Calculated properties

Calculations on Mn substituting for Ni (site 4 of 4) in Fe₃Pt₃Pd₂Ni₄ (space group Pmm2, No. 25) (Mn doping level: 12.5%) with PBE yield a unit-cell parameter a of 3.775 Å, a cell length b of 3.803 Å, a lattice constant c of 11.18 Å, an average nearest-neighbor distance at the 12-coordinate dopant site of 2.690 Å and a volume change per atom of 0.863 %.
Calculations on Si substituting for In (site 1 of 2) in In₃GaTe₄ (space group P1̄, No. 2) (1 of 12 replaced) with r2SCAN yield a unit-cell parameter a of 4.339 Å, a cell length b of 7.508 Å, a lattice constant c of 7.494 Å, an average nearest-neighbor distance at the 6-coordinate dopant site of 2.978 Å and a volume change per atom of -1.023 %.
Calculations on Ga substituting for Cd (site 1 of 3) in CdZnSSe (space group P3m1, No. 156) (1 of 9 replaced) with LDA yield a unit-cell parameter a of 3.988 Å, a lattice constant c of 19.68 Å and a volume change per atom of 0.007 %.
Calculations on S substituting for N (site 4 of 8) in GeSi₂N₄ (space group Pm, No. 6) (1 of 16 replaced) with PBE yield a unit-cell parameter a of 7.891 Å, a cell length b of 3.029 Å, a lattice constant c of 8.071 Å, an average nearest-neighbor distance at the 3-coordinate dopant site of 2.202 Å and a volume change per atom of 4.406 %.
Calculations on PbLa₂TiO₆ (space group R3̄, No. 148) with PBE yield a unit-cell parameter a of 6.131 Å and a lattice constant c of 14.19 Å.
With r2SCAN, we obtain for Sb substituting for Sn (site 3 of 4) in Pd4AuAgSn4 (space group Pm) (25% Sb) a unit-cell parameter a of 5.661 Å, a cell length b of 4.458 Å, a lattice constant c of 7.811 Å, an average nearest-neighbor distance at the 8-coordinate dopant site of 2.917 Å and a volume change per atom of 0.819 %.
With PBEsol, we obtain for In substituting for Ge in MgGePb₂N₄ (space group I4̄, No. 82) (1 of 4 replaced) a unit-cell parameter a of 5.101 Å, a lattice constant c of 9.524 Å, an average nearest-neighbor distance at the 4-coordinate dopant site of 2.157 Å and a volume change per atom of 1.872 %.
With PBE+D3(BJ), we obtain for I substituting for Te in ZrTe₂ (space group P3̄m1, No. 164) (+1% equibiaxial strain parallel to (0001), I doping level 5.56%) a unit-cell parameter a of 3.904 Å, a lattice constant c of 6.563 Å, an average nearest-neighbor distance at the 3-coordinate dopant site of 2.971 Å and a volume change per atom of 0.686 %.
With PBEsol, we obtain for P substituting for Si (site 1 of 3) in SnSiC₂ (space group P3m1, No. 156) (1 of 9 replaced) a unit-cell parameter a of 3.320 Å, a lattice constant c of 16.32 Å, an average nearest-neighbor distance at the 4-coordinate dopant site of 1.907 Å and a volume change per atom of -0.589 %.
With r2SCAN, we obtain for hP12-WB₂ (space group P6₃/mmc, No. 194) a unit-cell parameter a of 3.013 Å and a lattice constant c of 13.98 Å. Measurements on WB2 (P63/mmc) find a = 2.986, c = 13.887 Å (polycrystal, Guinier X-ray powder diffraction).
Calculations on S substituting for Se in CdIn2Se4 (space group P-42m) (1 in 16) with r2SCAN yield a unit-cell parameter a of 5.819 Å, a lattice constant c of 6.020 Å, an average nearest-neighbor distance at the 3-coordinate dopant site of 2.519 Å and a volume change per atom of -0.732 %.
With PBEsol, we obtain for C40 TaSi₂ a unit-cell parameter a of 4.765 Å and a lattice constant c of 6.555 Å. In the lab, it shows a = 4.749, c = 6.609 Å (hexagonal, reaction layer in SiC/Ta/SiC diffusion-bonded joint, X-ray diffraction).
Calculations on N substituting for O in Cu₂O (space group Cmme, No. 67) (+2.4% equibiaxial strain parallel to (110), N doping level 25%) with PBE (remark: doubtful) yield a unit-cell parameter a of 5.762 Å.
Calculations on a free-standing 2D crystal of CrBr₃ with PBE yield a unit-cell parameter a of 6.436 Å, a ⟨dNN⟩ of 2.520 Å, a z_max − z_min of the atomic positions of 2.879 Å and an average distance between Cr and its 6 nearest neighbours of 2.520 Å.
Calculations on MoNiSi (space group F4̄3m, No. 216) with PBE yield a unit-cell parameter a of 5.600 Å, a mass density of 6.910 g/cm3, a ⟨dNN⟩ of 2.425 Å and a shortest interatomic contact of 2.425 Å.
Calculations on Zr₂PdZn (space group P4/mmm, No. 123) with PBEsol yield a unit-cell parameter a of 3.362 Å, a lattice constant c of 6.341 Å, a mass density of 8.209 g/cm3, a ⟨dNN⟩ of 2.855 Å and a shortest interatomic contact of 2.854 Å.